Simulation summary

Crystal; Space group; Case; Theory; Remark; Result; observed
trigonal KScS2; P-3m1; -; DFT-r2SCAN; -; hole mass (harmonic mean over directions) 0.521 m_e; -
hexagonal RbAgTe; P6_3/mmc; at the lattice parameters of CsAgTe; r2SCANh; -; calculated smallest direct gap 1.148 eV; -
tetragonal Zr2WNi; P4/mmm; -; HSEsol; -; lowest optical phonon at the zone centre (negative if imaginary) 110.2 cm⁻¹; -
cubic Co3NiRu4; Im-3m; -; HSEsol; -; calculated band gap 0.0 eV; -
trigonal ZnGa2SnO6; P-3m1; -; r2SCAN+D3(BJ); -; volume 12 Å³/atom; -
trigonal ordered YIn1.5Ga1.5N4; P3m1; -; DFT-r2SCAN; -; hole mass (harmonic mean over directions) 0.468 m_e; -
tetragonal rubidium tetrachlorozincate; I4/mmm; -; PBEsol+D3(BJ); -; formation energy -1.8 eV/atom; -
cubic TiRuRhMg; F-43m; -; DFT-PBEsol; without LO-TO splitting; highest zone-center phonon 340 cm-1; -
monoclinic Ba2Ag5LaSe5S; Cm; -; DFT-PBEsol; doubtful; static dielectric constant 16; -
rhombohedral Sr2Au3Pb; R-3m; -; DFT-PBEsol; -; bulk modulus 67 GPa; -
rhombohedral In5NP2As2; R3m; -; DFT (LDA); doubtful: it includes the strain energy of another functional's geometry; formation energy -0.1 eV/atom; -
monoclinic NaGaAs; C2/m; -1% isotropic strain within the (001) plane; GLLB-SC; -; calculated band gap 0.8 eV; -
rhombohedral GaBP2; R3m; -; DFT-PBEsol; -; "elastic constant C13 49.80 GPa; elastic constant C33 281.9 GPa; elastic constant C44 73.56 GPa; Poisson's ratio (Hill average) 0.208; Vickers hardness (empirical estimate) 12.20 GPa; longitudinal speed of sound in a polycrystal 7.608 km/s"; -
monoclinic TiSeHI; Cm; -; DFT (LDA); -; volume 18 Å³/atom; -
tetragonal NbAu3; P4/nmm; -; DFT-r2SCAN; -; lowest optical phonon at the zone centre (negative if imaginary) -44.44 cm⁻¹; -
rhombohedral Cu3Sn2S2; R-3m; -; PET-OMat-S (machine-learned potential); -; lowest optical phonon at the zone centre (negative if imaginary) -47.93 cm⁻¹; -
orthorhombic ordered Sn0.4Si0.1Ge0.5; Imm2; -3% isotropic strain within the (010) plane; MACE-MPA-0 (machine-learned potential); -; volume 27 Å³/atom; -
cubic barium calcium tungstate; Fm-3m; -; PBEsol+D3(BJ); without LO-TO splitting; highest zone-center phonon 852 cm-1; highest zone-centre phonon = 838 cm⁻¹ (powder, Raman)
monoclinic K2Tl3InBr6; C2; +1.5% isotropic strain within the (001) plane; DFT-HSE06; -; calculated band gap 3.2 eV; -
indium vanadate-III; -; -; rVV10; -; calculated band gap 3.2 eV; -
AgMg2AlO4; I-42m; -; DFT-r2SCAN; -; "density 4.219 g/cm³; mean distance to the nearest neighbour 1.893 Å; lattice constant a 4.802 Å; lattice constant c 8.448 Å; mean distance from the Mg site to its 4 nearest neighbours 1.996 Å"; -
FeZr2; I4/mcm; -; DFT-PBEsol; -; calculated band gap 0.0 eV; band gap = 0 eV (C16, a metal, no gap)
cubic Ti3PbB; Pm-3m; -; PET-OMat-S (machine-learned potential); -; bulk modulus 126 GPa; -
orthorhombic Fe2Pd4CuPt; Cmmm; at 12 GPa; DFT-r2SCAN; -; "lattice constant a 5.382 Å; lattice constant b 7.306 Å; lattice constant c 5.412 Å; density 12.42 g/cm³; mean distance to the nearest neighbour 2.634 Å; shortest distance from Pt to its first shell of neighbours 2.656 Å"; -